[r²SCAN] orthorhombic SrCuScTe3 in Cmcm: E_f = -1.30 eV/atom
[r2SCAN+U] orthorhombic Cs2MnVF6 in Pmma: volume per atom = 18.8 A^3/atom
[HSE] cubic Ag3TaS4 in P-43m: calculated bandgap = 2.75 eV
[r2SCAN+rVV10] tetragonal ZnCoSe2 in I-42d: magnetic moment per atom = 0.00 μ_B/atom
[r2SCAN+U] monoclinic NaNi2SbO6 in C2/m: maximum local magnetic moment = 1.00 μ_B, net magnetization = 0.00 T, energy by which FM order is favored over the best competing order = -3 meV per magnetic atom
[r²SCAN] rhombohedral MgMnO3 in R3c: crystal density = 4.49 g/cm3, signed distance to the hull of all other phases (positive above) = 59 meV per atom, atomization energy per atom = 5.09 eV/atom
[r²SCAN] monoclinic ZrTa3N2 in Pc: magnetic moment per atom = 0.00 μ_B/atom
[r2SCAN+U] tetragonal KCoO2 in P4/nmm: calculated direct band gap = 1.89 eV
[DD-r2SCANH] LiAlS2 in I-42d: calculated bandgap = 5.55 eV
[r2SCAN+U] triclinic ScCr2ZrF12 in P1: E_f = -3.57 eV/atom
[r²SCAN] orthorhombic Hf2TeO6 in Aea2: magnetic moment per atom = 0.00 μ_B/atom
[r²SCAN] HfNiB in Pnma: volume per atom = 11.9 A^3/atom
[r2SCAN+rVV10] cubic Rb2Pb2S3 in I2_13: volume per atom = 35.3 A^3/atom
[r²SCAN] orthorhombic Na(NH3)NH2 in Pmn2_1: crystal density = 1.29 g/cm3, signed distance to the hull of all other phases (positive above) = 12 meV per atom, atomization energy per atom = 3.16 eV/atom
[r²SCAN] cubic Ba2CaBiO6 in Fm-3m: maximum local magnetic moment = 0.17 μ_B, net magnetization = 0.07 T, Fermi-level spin polarization magnitude = 100 %, energy by which FM order is favored over the best competing order = 9 meV per magnetic atom
[r²SCAN] monoclinic Zr4Pt3Be2Si3 in Pm: bulk modulus B = 171 GPa
[r2SCAN+U] triclinic FeNbBr6 in P-1: volume per atom = 27.6 A^3/atom
[HSE] As2S in P21/m: calculated bandgap = 0.33 eV
[GGA-PBEsol] cubic Cr3GaH in Pm-3m: crystal density = 7.47 g/cm3, total DOS at the Fermi energy = 0.86 per eV per atom
[r²SCAN] triclinic Fe7NiRh in P1: volume per atom = 12.0 A^3/atom
[r²SCAN] hexagonal Mg2Pd3Zn2Pb in P6_3/mmc, spin polarization neglected: G = 16 GPa, Young's modulus = 44 GPa
[G0W0@r2SCAN] trigonal GeMo2Si3N8 in P3m1, start: r²SCAN: minimum over k of E_c(k) − E_v(k) in r2SCAN-based G0W0 = 2.22 eV, lowest direct bandgap relative to the fundamental bandgap (one-shot GW from r2SCAN) = 0.39 eV
[r²SCAN] K2HfS3 in C2/m: E_f = -1.72 eV/atom
[r²SCAN] orthorhombic BaTiO3 in Cmc2_1: E_f = -3.40 eV/atom [expt.: BaTiO3 (P4mm): formation enthalpy = -1660 kJ/mol (298 K, Barin's thermochemical tables)]
[r2SCAN+rVV10] tetragonal Cs2SnI4 in I4/mmm: magnetic moment per atom = 0.00 μ_B/atom
[GGA-PBE] Ag4GeS4 in I-4: magnetic moment per atom = 0.00 μ_B/atom
[HSE] CsMgTaO4 in I-4: calculated direct band gap = 5.70 eV
[derived from the filling of voids (a learned potential's choice of filling)] orthorhombic ZnNi2Co2O8 in Imm2, element: Li: gravimetric capacity when filled with Li = 62 mAh/g
[r²SCAN] Ca3PbSe4 in Pm-3m: E_f = -1.90 eV/atom
[r²SCAN] tetragonal LaMgGe in P4/nmm: E_f = -0.71 eV/atom
[r2SCAN+U] monoclinic CaLuO2Cl in P2/m: E_f = -3.42 eV/atom
[r2SCAN+rVV10] calcite (CaCO3): volume per atom = 12.1 A^3/atom [expt.: volume = 12.27 Å³/atom (diffraction)]